First-principles data

SbTaO$_4$ [Cmmm]
functional: DFT (PBEsol)
formation energy: -2.1 eV per atom

CrTiCN [Cm]
functional: DFT (PBEsol)
formation energy: -0.9 eV per atom

intermetallic Be$_3$MnCoZn$_3$ [P-4m2]
functional: DFT (r2SCAN)
remark: doubtful: it includes the strain energy of another functional's geometry
formation energy: 0.0 eV per atom

NbMoS$_4$ (niobium molybdenum sulfide) [Cm]
functional: SevenNet-l3i5 (machine-learned potential)
remark: doubtful: it includes the strain energy of another functional's geometry
formation energy: -0.9 eV per atom

V$_2$ScN$_2$Br [P-6m2]
functional: DFT (PBE)
formation energy: -0.9 eV per atom

InGa$_3$Al$_2$As$_6$ (indium gallium aluminum arsenide) [P3m1]
functional: DFT (PBEsol)
formation energy: -0.3 eV per atom

Cs2AuCuO2 [C2/m]
functional: SevenNet-0 (machine-learned potential)
formation energy: -0.9 eV per atom

ZrVS3Se [P3m1]
functional: PBE+D3(BJ)
formation energy: -1.2 eV per atom

In4Se3S [P3m1]
functional: PBE+D3(BJ)
formation energy: -0.5 eV per atom

AgK$_3$Cs$_2$O$_2$Te [P-4m2]
functional: MS2
remark: doubtful: it includes the strain energy of another functional's geometry
formation energy: -1.0 eV per atom

HfPtSe$_4$ (hafnium platinum selenide) [P2/m]
functional: r2SCAN+rVV10
remark: doubtful: it includes the strain energy of another functional's geometry
formation energy: -0.9 eV per atom

Ge3C [P-4m2]
functional: r2SCAN+D3(BJ)
remark: doubtful: it includes the strain energy of another functional's geometry
formation energy: 0.5 eV per atom

Ti$_6$TaVC$_4$ (titanium tantalum vanadium carbide) [Cm]
functional: SevenNet-0 (machine-learned potential)
formation energy: -0.7 eV per atom

NiAs-type CrSb
functional: DFT (r2SCAN)
formation energy: -0.1 eV per atom
lab value: formation enthalpy = -6 kJ/mol (give or take 0.028, at 298 K, by direct synthesis calorimetry)

CaHBr [P6$_3$/mmc]
functional: PET-OMAD-S (machine-learned potential)
formation energy: -1.4 eV per atom

Cs$_2$CoTi$_2$O$_6$ (cesium cobalt titanium oxide) [C222$_1$]
functional: PBE+U
formation energy: -2.7 eV per atom